{"formula": "Al₂CePd₅", "sg": "#139", "xc": "DFT (r2SCAN)", "remark": "the magnetic order is undecided", "net magnetization [μ_B/atom]": 0.00, "experimental value": "saturation moment per atom = 0.25 μB (tetragonal ZrNi2Al5-type, single crystal, in a saturating field, 0.3 K, capacitive Faraday magnetometry)"}
{"formula": "NbSi", "sg": "Cmcm", "xc": "DFT (r2SCAN)", "G [GPa]": 107, "modulus of elasticity in tension [GPa]": 272}
{"formula": "CuPt-ordered AsGa₂P", "case": "neutral missing Ga atom", "xc": "DFT (r2SCAN)", "ΔM_tot per vacancy [Bohr magnetons]": 0.74}
{"formula": "As₃₂CaGa₁₆Mg₇Si₈", "sg": "#121", "xc": "r²SCANh", "net magnetization [μ_B/atom]": 0.00}